First-principles data

| crystal | symmetry | case | experimental value | theory | remark | V/N [Å3/atom] |
|---|---|---|---|---|---|---|
| RuCoSi4 | R-3m | external pressure of 8 GPa | - | SevenNet-l3i5 (machine-learned potential) | doubtful: it relaxed to a cell whose proportions differ from the given one's by over 8% | 13.2 |
| rock-salt YSe | Fm-3m | - | volume = 23.19 Å³/atom (diffraction) | PBEsol | - | 23.0 |
| AuBr | I41/amd | external pressure of 4 GPa | AuBr (I41/amd) at ambient pressure: volume = 27.85 Å³/atom (diffraction) | MACE-MPA-0 (machine-learned potential) | - | 26.5 |
| Janus SnSSe | - | - | - | optB88-vdW | - | 25.4 |
| PtAu | P4/mmm | - | - | PBE | - | 16.8 |
| Ta3VC4 | Pm-3m | - | - | SevenNet-0 (machine-learned potential) | - | 10.8 |
| AlCl3 | C2/m | - | volume = 22.09 Å³/atom (diffraction) | PBE+D3(BJ) | - | 22.4 |
| ordered Si1.5Sn0.5C | I-4m2 | external pressure of 10 GPa | - | PBE | - | 14.3 |
| MnCo4Ni3 | P-4m2 | under biaxial strain of -1.6% in the (100) plane | - | PBEsol | - | 10.4 |
| Ti5Ge3 | P63/mcm | -1.5% axial strain in the [0001] direction | unstrained Ti5Ge3 (P63/mcm): volume = 16.06 Å³/atom (diffraction) | PBEsol | - | 15.5 |
| rhombohedral LaAlO3 | - | - | volume = 10.85 Å³/atom (diffraction) | PBE | - | 11.2 |
| FeNiB2 | Pmc21 | - | - | MACE-MPA-0 (machine-learned potential) | - | 7.9 |
| Zr2CN | P4/mmm | P4/mmm order with 67% unlike pairs | - | PBE | - | 12.6 |
| Cu6InSn | Pmm2 | - | - | PET-OMat-S (machine-learned potential) | - | 15.4 |
| MnFePtNi | Pmmm | under biaxial strain of +2.4% in the (001) plane | - | PET-OMat-S (machine-learned potential) | - | 12.2 |
| ordered Ta0.5Nb0.5As0.5P0.5 | Imm2 | under biaxial strain of -3.6% in the (010) plane | - | optB86b-vdW | - | 16.1 |
| RbO4I | F-43m | - | RbO4I (I41/a): volume = 19.04 Å³/atom (diffraction) | RPBE | - | 27.8 |
| Ti | Im-3m | - | volume = 17.68 Å³/atom (298 K, diffraction) | PBEsol | - | 16.4 |
| InGa2Al3N6 | Cm | under biaxial strain of +2.4% in the (010) plane | - | PBE | - | 12.3 |
| SnSi3C2Ge2 | P3m1 | - | - | rVV10 | - | 16.7 |
| thiospinel CuIr2S4 | - | under biaxial strain of -4.5% in the (001) plane | unstrained CuIr2S4 (Fd-3m): volume = 17.05 Å³/atom (295 K, diffraction) | PBE | - | 16.7 |
| ordered Ta0.5Nb0.5WSe4 | Pmm2 | - | - | GFN1-xTB (tight binding) | - | 18.5 |
| HfWS4 | P-4m2 | - | - | PET-OMat-S (machine-learned potential) | - | 18.9 |
| high-temperature clinoenstatite (MgSiO3) | C2/c | +0.5% uniaxial strain along [100] | unstrained MgSiO3 (Pbca): volume = 10.39 Å³/atom (diffraction) | PBE | - | 11.2 |